First-principles data

crystal; space group; case; theory; remark; result; measured
Ba₂SrCaS₄; P2/m; -; DD-r2SCANH; -; calculated lowest direct bandgap 3.906 eV; -
LaLuO3; P63/mmc; on the lattice of LaScO3; HISS+SOC; -; calculated lowest direct bandgap 5.675 eV; LaLuO3 (Pnma): optical gap 5.6 eV (at an unstated temperature, on a single crystal)
LiBaScP2; I-4m2; -; DFT (LDA); -; calculated lowest direct bandgap 0.740 eV; -
Pb₃SnS₄; R3̄m; at p = 4 GPa; PBEsol0+SOC; doubtful: the k-mesh, or the interpolation on it, may be too coarse; calculated lowest direct bandgap 0.659 eV; -
RbK₂CuSe₂; I4/mmm; -; DFT (PBEsol); -; calculated lowest direct bandgap 1.490 eV; -
YZnPO; R3̄m; -; hybrid DFT (HSE06); -; calculated lowest direct bandgap 2.125 eV; -
InAl₃AsSb₃; Amm2; -; mBJ; -; calculated lowest direct bandgap 0.958 eV; -
Tl2Te5; I4/m; -; DFT (PBEsol); -; calculated lowest direct bandgap 0.261 eV; -
In₆AlAs₆Sb; R3m; at p = 4 GPa; HISS+SOC; -; calculated lowest direct bandgap 0.310 eV; -
ordered Mg₀.₅Zn₀.₅S; Pna2₁; biaxial ε_∥ = +1%, (001) plane; DFT (PBEsol); -; calculated lowest direct bandgap 2.661 eV; -
BeHgZn2S4; R3m; -; hybrid DFT (HSE06); -; calculated lowest direct bandgap 2.033 eV; -
MgZn3S2Se2; R3m; -1% uniaxial strain along [0001]; evGW0@r2SCAN; -; calculated lowest direct bandgap 3.149 eV; -
wurtzite BP; -; uniaxial strain ε = +0.8% along [0001]; CAM-B3LYP; -; calculated lowest direct bandgap 6.681 eV; BP (F-43m): smallest direct gap 4.25 eV (film, photo- and electroreflectance)
PbCl4; C2/c; at 1.5 GPa; N12; -; calculated lowest direct bandgap 1.555 eV; -
Cs₂H₂FBr₃; Fmm2; using the Cs₂H₂FCl₃ cell parameters; DFT (r2SCAN); -; calculated lowest direct bandgap 4.738 eV; -
ZnGeO₃; R3̄; using the ZnSnO₃ cell parameters; QSGW; -; calculated lowest direct bandgap 4.126 eV; -
tetragonal BaTiO₃; P4mm; biaxial ε_∥ = -2.4%, (110) plane; hybrid DFT (HSE06); -; calculated lowest direct bandgap 3.442 eV; unstrained BaTiO3 (P4mm): smallest direct gap 3.05 eV (298 K, optical absorption)
Sc2BaSnO6; R3; on the lattice of Sc2PbSnO6; hybrid DFT (HSE06); -; calculated lowest direct bandgap 4.807 eV; -
MgCN2; Pnma; at 3 GPa; hybrid DFT (HSE06); -; calculated lowest direct bandgap 5.741 eV; -
InGaBP₃; P6₃mc; biaxial ε_∥ = -3%, (0001) plane; sX-LDA; doubtful: the gap is so narrow that the bands may be crossed or inverted; calculated lowest direct bandgap 0.365 eV; -
AsTeBr; P6₃mc; -; DD-PBE0; -; calculated lowest direct bandgap 1.212 eV; -
Cd₃Sc₃As₃SeS₂; Cm; -; BEEF-vdW; -; calculated lowest direct bandgap 1.737 eV; -
Ba₃SrPb₂S₈; C2; -; HISS; -; "calculated lowest direct bandgap 3.195 eV; harmonic mean of the directional hole effective masses 0.750 m₀"; -
zinc-blende AlAs; F-43m; +2% biaxial strain in the (111) plane; rMGGAC; -; calculated lowest direct bandgap 3.211 eV; unstrained AlAs (F-43m): smallest direct gap 3.13 eV
AlAsO₄; Cmcm; -; GW (G0W0@HSE06); -; calculated lowest direct bandgap 6.630 eV; -
CdZnIn₄O₈; R3m; biaxial ε_∥ = +1.6%, (0001) plane; M08-SO; -; calculated lowest direct bandgap 4.742 eV; -
NaCdIrH6; F-43m; -; vdW-DF2; -; calculated lowest direct bandgap 3.538 eV; -
BiMoN₃; Cmcm; -; mBEEF; -; calculated lowest direct bandgap 1.250 eV; -
MgGa₂Se₂Te₂; C2; -; BEEF-vdW; -; calculated lowest direct bandgap 1.349 eV; -
B3P2Sb; P3m1; -; hybrid DFT (HSE06); -; calculated lowest direct bandgap 2.315 eV; -
GeHfO3; P21/m; -; DFT (r2SCAN); -; calculated lowest direct bandgap 2.955 eV; -
BaAu₂HfSe₃S; P1; using the BaAg₂HfSe₃S cell parameters; DD-RSH-CAM; -; calculated lowest direct bandgap 1.801 eV; -